PBEsol gives ZnHgMg₂Te₄ in Pmm2 a lowest optical phonon at the zone centre (negative if imaginary) of 25.11 cm⁻¹. r2SCAN gives Nb₂Ti₂N₃ in I4/mmm a resistivity from phonons at 300 K (in the basal plane) of 32.31 μΩ cm, a resistivity from phonons at 300 K (along c) of 37.05 μΩ cm, an electron-phonon coupling constant λ of 0.673 and an electrons' mean free path at 300 K of 3.454 nm. HSE06 gives K2Pt in Fm-3m a theoretical smallest direct gap of 2.225 eV. PBEsol gives CuAsS in P3̄m1 ((101̄0) biaxial strain, ε∥ = -2.4%, ε⊥ = 0) a lowest optical phonon at the zone centre (negative if imaginary) of 46.97 cm⁻¹. MS-B86bl predicts that SnCSi₆ in Pmm2 has a volume of 18.6 Å³ per atom. PET-OMAD-S (machine-learned potential) gives Pd₃TaTi₂Ge₃ in Amm2 a bulk modulus of 168 GPa. r2SCAN gives TiMgF₆ in Fm3̄m a lowest optical phonon at the zone centre (negative if imaginary) of -33.17 cm⁻¹, a mean electronic relative permittivity of 2.138, a long-wavelength refractive index (mean over directions) of 1.462 and a birefringence (extraordinary less ordinary index) of 0.000. PET-OMat-S (machine-learned potential) predicts that Ga3Al2P5 in I-4m2 has a mean lattice thermal conductivity at 300 K of 37.46 W/(m K), a lattice thermal conductivity across the c axis at 300 K of 44.06 W/(m K) and a mean lattice thermal conductivity at 300 K with a single isotope of each element of 38.37 W/(m K). SOGGA11 predicts that HfNbMo2C4 in Pmm2 has a volume of 11.1 Å³ per atom. r2SCAN predicts that BaB2HfO6 in R-3 (+1% uniaxial strain along [11-20]) has a volume of 13.0 Å³ per atom. As measured, unstrained BaB2HfO6 (R3c) has a volume of 13.00 Å³/atom (295 K, diffraction). AM05 predicts that MgGeS₂ in R3̄m (remark: doubtful) has an electron effective mass of 0.29 electron masses. r2SCAN gives ZrHgAg₂STe₃ in Cm a mean distance from the Zr site to its 4 nearest neighbours of 2.688 Å.